Formula	Space group	System	Theory	Result	experiment
orthorhombic MgPb₂Sn₂Te₅	No. 44	-	M06-SX	theoretical smallest direct gap 1.005 eV	-
tetragonal Cl₄Cs₂I₂Sn	No. 139	-	r²SCAN	energy of formation -1.6 eV/atom	-
monoclinic NiPd₈RuV₂	No. 12	under uniaxial strain of +1.6% in the [010] direction	HSE	density of states within about 0.4 eV of the Fermi level 0.696 states/eV per atom; energy relative to the unstrained cell 1.656 meV/atom; uniaxial stress, positive in tension 2.221 GPa	-
monoclinic Al₆As₂P₃Sb	No. 8	using the Ga₆P₃SbAs₂ cell parameters	HSEsol	theoretical band gap 1.7 eV	-
orthorhombic Cu₂MgS₄Si	No. 31	(010) biaxial strain, ε = -1.2%	GGA-PBEsol	volume 18 Å³/atom	unstrained Cu2MgS4Si (Pmn21): volume = 18.83 Å³/atom (293 K, diffraction)
Be2Zn3CdSe4Te2	P1	-	PET-MAD-S 1.6+D3(BJ) (machine-learned potential)	energy of formation -0.7 eV/atom	-
rhombohedral ScTe₂Tl	No. 160	-	PET-OMat-S (machine-learned potential)	bulk modulus 32 GPa	-
monoclinic BrCl₄Cs₂ITh	No. 8	-	PET-OMat-S (machine-learned potential)	lowest optical phonon at the zone centre (negative if imaginary) 17.57 cm⁻¹	-